Calculations on the (11-20) surface of Ga5P3As2 (R3m) (7.9 Å film) with LDA yield an ionization energy of 5.3 eV.

Calculations on Sn4As3P (Pm-3m) with vdW-DF-cx yield a density of states within about 0.4 eV of the Fermi energy of 0.368 states/eV per atom.

Experiment gives LaPb3 (Pm-3m) a formation enthalpy of -229 kJ/mol (give or take 0.022, at 300 K, by direct isoperibol calorimetry). Calculations on L12 LaPb3 (Pm-3m) with r2SCAN yield a formation energy of -0.6 eV/atom.

Calculations on the (001) surface of Cs3HF2 (Immm) (6.4 Å film) with HSE06@PBE yield an electron affinity χ of 0.6 eV.

With PBEsol, we obtain for the (11-20) surface of Al4N3P (P3m1) (6.5 Å film) an ionization energy of 4.9 eV.

Calculations on the (001) surface plane of B27-TiB (6.9 Å film) with PET-OMat-S (machine-learned potential) yield an E_surf of 2.9 J m-2.

Calculations on the (10-10) surface of TaNbN2 (P-3m1) (10.0 Å film) with PBEsol yield an E_surf of 2.4 J m-2.

Calculations on W3MoS4Te4 (Pm) with r²SCAN+D3(BJ) (remark: doubtful) yield a density of states within about 0.4 eV of the Fermi energy of 0.243 states/eV per atom.